How well do first-principles methods describe NdYbSe3 (Cmcm)?

Volume
- measured: 25.74 Å³/atom (diffraction)
- calculated, r2SCAN+rVV10: 26.12 Å³/atom